Calculated properties

compound; space group; system; functional; remark; highest phonon wavenumber at q = 0 (without LO–TO splitting) [cm-1]; measured
PdIn2; R-3m; -; PET-MAD-S 1.6 (machine-learned potential); without LO-TO splitting; 162; -
TeO3; R-3c; at 8 GPa; DFT-PBEsol; without LO-TO splitting; 829; -
Ta5Pd2; I4/mmm; -; DFT (r2SCAN); without LO-TO splitting; 188; -
Au2ZnSnSe3S; Cm; -; DFT (r2SCAN); without LO-TO splitting; 314; -
PtSe; R3m; -; optB88-vdW; without LO-TO splitting; 228; -
hexagonal Ni3Sn; -; -2.4% uniaxial strain along [1-100]; MACE-MPA-0 (machine-learned potential); without LO-TO splitting; 254; -
Na2LaBiS4; P2/m; +1.5% uniaxial strain along [100], other dimensions held; DFT (r2SCAN); without LO-TO splitting; 262; -
Cd3ZnS2Te2; R3m; -; DFT-PBEsol; without LO-TO splitting; 304; -
MgHg2ZnTe4; Pmm2; -; DFT-PBEsol; without LO-TO splitting; 248; -
Cu2HgPbSe2Te2; Fmm2; -; PET-OMAD-S (machine-learned potential); without LO-TO splitting; 194; -
NbIrSi; F-43m; -; PET-OMAD-S (machine-learned potential); without LO-TO splitting; 277; -
RuPt5; C2/m; -; DFT-PBEsol; without LO-TO splitting; 209; -
CsI2; C2/m; -; HSEsol; without LO-TO splitting; 171; -
Al2PAs; R3m; -; GFN1-xTB (tight binding); without LO-TO splitting; 393; -
HfO2; Pa-3; on the lattice of RuO2; DFT (r2SCAN); without LO-TO splitting; 888; unstrained HfO2 (P21/c): highest zone-centre phonon 773 cm⁻¹ (Raman scattering)
ReCrB2; Amm2; -; DFT (r2SCAN); without LO-TO splitting; 769; -